Simulation summary

Within r²SCAN, Rh$_{5}$La$_{7}$ (C2/m) is found to have a computed E$_{gap}$ of 0.0 eV. SnRh$_{2}$Y$_{2}$ (Immm) was studied in HSE, where its computed E$_{gap}$ equals 0.0 eV. monoclinic Ca₂CrRuO₆ (P2₁/c) was studied in HSE, where its computed E$_{gap}$ equals 1.9 eV. Within HSE, Ba$_{2}$NBr (R3m) is found to have a computed E$_{gap}$ of 2.3 eV. CdK$_{2}$O$_{2}$ (Pbcn) was studied in HSE, where its computed E$_{gap}$ equals 2.7 eV. Al$_{2}$MnI$_{4}$Br$_{4}$ (C2/m) was studied in HSE, where its computed E$_{gap}$ equals 3.9 eV. Within HSE, NaCuS$_{2}$O$_{8}$ (C2/m) is found to have a computed E$_{gap}$ of 1.7 eV. Within r²SCAN, CaHfZr2N4 (Imma) is found to have a computed E$_{gap}$ of 0.0 eV. Mn$_{2}$Ag$_{5}$F$_{12}$ (C2/m) was studied in HSE, where its computed E$_{gap}$ equals 1.8 eV. KVO3 (P21/m) was studied in HSE, where its computed E$_{gap}$ equals 4.1 eV. As measured, KVO3 (Pbcm) has a band gap of 3.1 eV (powder, 295 K, diffuse reflectance). Within r²SCAN, GdPb3 (Pm-3m) is found to have a computed E$_{gap}$ of 0.0 eV. Within HSE, NaCrV2O7 (C2) is found to have a computed E$_{gap}$ of 3.5 eV.